Computed values

r2SCAN+rVV10 shifted to the HSE06 gap predicts that AgVO3·H2O (Pnma) has an absorption threshold for vertical transitions at α = 1 μm⁻¹ of 3.42 eV, a theoretical blueshift of the absorption onset from the bandgap of 0.09 eV, an absorption threshold for vertical transitions at α = 10 μm⁻¹ of 3.43 eV, an α at 589 nm (direct transitions only) of 0.00 per μm and an ideal solar conversion efficiency of a 0.5 micron thick PV cell without phonon-assisted absorption of 1.5 %.
r2SCAN gives Zn11InGa (C2/m) a real part of the dielectric constant at a wavelength of 633 nm of -40 and a dielectric loss factor ε″ at 633 nm wavelength of 28.
r2SCAN+rVV10 predicts that C<sub>6</sub>H<sub>2</sub>F<sub>4</sub> (P2<sub>1</sub>/c) has a heat of formation of -0.66 eV atom⁻¹.
r2SCAN predicts that Ba<sub>3</sub>Mg<sub>4</sub>Ag<sub>4</sub> (Immm) has a real part of the dielectric constant at a wavelength of 633 nm of -9.8 and a dielectric loss factor ε″ at 633 nm wavelength of 11.
r2SCAN gives Cr<sub>2</sub>Se<sub>3</sub> (P-1) a heat of formation of -0.82 eV atom⁻¹. Experiment gives Cr2Se3 (phase not stated) a formation enthalpy of -268 kJ/mol (derived from transport rate data, chemical transport rates).
r2SCAN+rVV10 gives C20H14N6PdS4 (P-1) a conduction-band effective mass of 8.10 m_e.
r2SCAN predicts that LaPt2Zn4 (P42/mnm) has a DOS at the Fermi level of 0.40 per eV per atom.
r2SCAN+U+rVV10 predicts that CdMnInBr5 (C2/c) has a zz component of the Cd electric-field-gradient tensor in its principal axis system of -6.57 ×10²¹ V/m², a cadmium electric field gradient (EFG) asymmetry parameter of 0.25, a zz component of the Mn electric-field-gradient tensor in its principal axis system of -1.68 ×10²¹ V/m², a manganese electric field gradient (EFG) asymmetry parameter of 0.52, a Mn quadrupolar coupling magnitude of 13.4 MHz and a maximum manganese nuclear quadrupole resonance (NQR) frequency of 3.84 MHz.
r2SCAN gives Li<sub>2</sub>YScS<sub>4</sub> (P2/m) a m<sub>e</sub>* at 5° from c of 0.56 m_e, an electron effective mass along [010] of 0.58 m_e and an effective mass of conduction electrons along a direction inclined 5° to the reciprocal lattice vector a* of 0.88 m_e.
r2SCAN gives ZrCoCuAl (F-43m) a R(450 nm) of 42 %, a R(550 nm) of 45 %, a R(633 nm) of 47 % and a R(650 nm) of 48 %.
HSE06 gives Mn<sub>3</sub>TeO<sub>6</sub> (R-3) a theoretical bandgap energy of 2.51 eV. Experimentally, it has an optical gap of 2.6 eV (from a plot for an indirect gap, at room temperature, by diffuse reflectance, on a powder).
r2SCAN predicts that La<sub>4</sub>Zn (I4/mmm) has a mean Bader atomic volume of lanthanum of 34.8 Å3 and a mean Bader atomic volume of zinc of 29.1 Å3.
r2SCAN predicts that Au<sub>7</sub>Zn<sub>3</sub> (C2/m) has a real part of the dielectric constant at a wavelength of 633 nm of -13 and a dielectric loss factor ε″ at 633 nm wavelength of 7.6.
r2SCAN gives VFeSb (F-43m) a spin polarization of the density of states at the Fermi level of 97 %.
HSE06 gives NbOICl<sub>2</sub> (C2) a theoretical bandgap energy of 2.03 eV.
r2SCAN predicts that LaPuN<sub>3</sub> (P-1) has a theoretical bandgap energy of 0.36 eV.